Calculated properties

Q: What does DFT (r2SCAN) give for SrCa<sub>2</sub>MgO<sub>4</sub> [Cmmm, #65]?
A: The static dielectric constant is 16.4.

Task: estimate the AM05 result for CeCuGe [P6<sub>3</sub>/mmc, #194] (+1.6% (0001) biaxial strain).
Answer: volume 19.7 Å³ per atom
Measurements on unstrained CeCuGe (P63/mmc) find a volume of 21.15 Å³/atom (diffraction).

Q: What does DFT-PBEsol give for Ga3AlPBi3 [Pmm2]?
A: The volume is 28.5 Å³ per atom.

Task: estimate the DFT (r2SCAN) result for BaLa<sub>2</sub>Ag<sub>3</sub> [P4/mmm, #123].
Answer: formation energy -0.24 eV per atom

Q: What does DFT-PBEsol give for Ni<sub>6</sub>SnSb [P-6m2, #187]?
A: The volume is 12.4 Å³ per atom.

Q: What does DFT (r2SCAN) give for Heusler Rh2CuSn [Fm-3m]?
A: The density of states within about 0.2 eV of the Fermi level is 0.383 states/eV per atom, the mean Fermi velocity is 5.415 10⁵ m/s, the shear modulus (Hill average) is 72.84 GPa, the Young's modulus (Hill average) is 194.8 GPa, the elastic constant C11 is 252.7 GPa and the elastic constant C12 is 172.7 GPa.

Task: estimate the hybrid DFT (HSE06) result for BeCdHgZnS<sub>4</sub> [Pm, #6].
Answer: formation energy -0.74 eV per atom

Q: What does DFT (r2SCAN) give for TaAlRu<sub>4</sub> [F-43m, #216] (remark: without LO-TO splitting)?
A: The highest zone-center phonon is 354 cm⁻¹.

Task: estimate the r2SCAN+rVV10 result for NiCu [I4<sub>1</sub>/amd, #141] (in the unit cell of AuCu).
Answer: density of states within about 0.2 eV of the Fermi level 1.039 states/eV per atom, mean Fermi velocity 2.619 10⁵ m/s, spin polarisation near the Fermi level -66.51 % and largest spin moment on one atom 0.765 μB

Task: estimate the MACE-MPA-0 (machine-learned potential) result for BaTaO<sub>3</sub> [P4/mmm, #123].
Answer: formation energy -3.00 eV per atom

Q: What does DFT-PBEsol give for Hf<sub>2</sub>N<sub>2</sub>Se [P6<sub>3</sub>/mmc, #194]?
A: The lowest optical phonon at the zone centre (negative if imaginary) is 53.68 cm⁻¹, the mean electronic relative permittivity is 9.710, the long-wavelength refractive index (mean over directions) is 3.116 and the birefringence (extraordinary less ordinary index) is 0.115.

Q: What does DFT (r2SCAN) give for Al<sub>5</sub>As<sub>3</sub>Bi<sub>2</sub> [R3m, #160]?
A: The volume is 26.3 Å³ per atom.